First-principles data

Q: What does HSEsol give for HfZrTi2V2Ru2 (space group P-4m2)?
A: The cell volume per atom is 16.1 Å3/atom.

Task: estimate the v2-sregTM result for SnHg3S4 (space group P-43m) (+2% biaxial strain in the (001) plane, other dimensions held) (remark: doubtful).
Answer: hole effective mass (harmonic mean over directions) 1.062 m_e

Task: estimate the MACE-MPA-0 (machine-learned potential) result for Mg₃S₂Sn₃Te₄ (space group #99) (remark: without LO-TO splitting).
Answer: ω_max(Γ) 279 1/cm

Task: estimate the SCAN result for AsAuSn (space group #5) (remark: doubtful: it includes the strain energy of another functional's geometry).
Answer: ΔHf -0.17 eV atom⁻¹

Q: What does RS-DDH give for C7H11NO5 (space group P-1) (-2% uniaxial strain along [010])?
A: The computed Eg^dir is 5.548 eV.

Q: What does MACE-MPA-0 (machine-learned potential) give for BaCa2Sn (space group Cmcm) (+0.8% biaxial strain in the (001) plane) (remark: doubtful: it relaxed to a cell whose proportions differ from the given one's by over 8%)?
A: The E(ε) − E(0) is 0.704 meV atom⁻¹ and the average of the two in-plane principal stresses (tension taken as positive) is 0.348 GPa.

Q: What does rev-vdW-DF2 give for ordered In₀.₅Al₀.₅Cl₃ (space group #5)?
A: The ΔHf is -1.48 eV atom⁻¹.

Q: What does r²SCAN give for Pd6NiSn (space group P4/mmm)?
A: The ρ is 11.28 g/cm³, the mean nearest-neighbor separation is 2.736 Å, the lattice parameter a is 5.548 Å, the unit-cell parameter c is 3.902 Å and the mean distance d_avg of the 12 nearest atoms from the Sn site is 2.790 Å.

Task: estimate the r²SCAN result for CuInMn₂S₄ (space group #121).
Answer: cell volume per atom 21.2 Å3/atom

Q: What does PET-OMat-S (machine-learned potential) give for MnNi₄Pd₃ (space group #139)?
A: The Voigt–Reuss–Hill shear modulus is 71.74 GPa, the modulus of elasticity (Hill average) is 187.0 GPa, the stiffness matrix element C11 is 225.9 GPa, the stiffness matrix element C12 is 130.1 GPa, the stiffness matrix element C13 is 130.5 GPa and the stiffness matrix element C33 is 196.2 GPa.

Q: What does r²SCAN give for CdBe4S3Te2 (space group Imm2)?
A: The cell volume per atom is 19.5 Å3/atom.

Task: estimate the r²SCAN result for Ba3Sn5 (space group Cmcm).
Answer: lattice parameter a 11.11 Å, unit-cell edge length b 9.127 Å, unit-cell parameter c 11.22 Å, ρ 5.871 g/cm³, mean nearest-neighbor separation 3.215 Å and min. Ba–1NN distance 3.515 Å
In experiments on Ba3Sn5 (Cmcm), a = 10.995, b = 8.987, c = 11.176 Å (on the paper's own axes).

Q: What does DFT-LDA give for ordered ZrS₁.₅Se₀.₅ (space group #6) (remark: doubtful: it includes the strain energy of another functional's geometry)?
A: The ΔHf is -1.59 eV atom⁻¹.

Q: What does N12 give for NiGeO3 (space group R32) (R32 order with 88% unlike pairs) (remark: not the ground state)?
A: The highest spin moment of any atom is 1.505 μB.

Task: estimate the GGA-PBEsol result for As₃B₂Ga₂N (space group #38).
Answer: cell volume per atom 15.2 Å3/atom

Task: estimate the r²SCAN+D3(BJ) result for At₂GeSc₂ (space group #166) (biaxial ε∥ = -1%, (0001) plane).
Answer: lattice parameter a 4.011 Å, unit-cell parameter c 31.52 Å, ρ 6.607 g/cm³, mean nearest-neighbor separation 2.864 Å, min. Ge–1NN distance 2.726 Å and d_max from Ge to its first coordination shell 2.726 Å